{"formula": "monoclinic PtTaTe4", "sg": "P2/m", "xc": "r2SCAN+D3(BJ)", "V/N [Å3/atom]": 27.5}
{"formula": "orthorhombic MoNb3S8", "sg": "Pmm2", "case": "uniaxial strain ∥ [001]: +1%", "xc": "GFN1-xTB (tight binding)", "remark": "doubtful: it relaxed to a cell whose proportions differ from the given one's by over 8%", "V/N [Å3/atom]": 17.1}
{"formula": "rhombohedral GeMnO3", "sg": "R-3", "xc": "rev-vdW-DF2", "V/N [Å3/atom]": 13.1, "measured": "GeMnO3 (Pbca): volume 12.20 Å³/atom (diffraction)"}
{"formula": "rhombohedral Cu3Pd3Sn2", "sg": "R-3m", "case": "at 4 GPa", "xc": "DFT-PBE", "V/N [Å3/atom]": 15.1}
{"formula": "orthorhombic Hg2MgO4Zn", "sg": "Pmmm", "case": "at 16 GPa", "xc": "MACE-MPA-0 (machine-learned potential)", "V/N [Å3/atom]": 11.8}
{"formula": "orthorhombic AlN3Sc2", "sg": "Immm", "case": "at 6 GPa", "xc": "DFT-PBE", "V/N [Å3/atom]": 10.3}
{"formula": "In2GaAlO6", "sg": "Cm", "case": "+2% biaxial strain in the (001) plane", "xc": "SevenNet-0 (machine-learned potential)", "V/N [Å3/atom]": 12.6}
{"formula": "orthorhombic S3W", "sg": "Cmcm", "xc": "PET-OMAD-S (machine-learned potential)", "V/N [Å3/atom]": 37.5}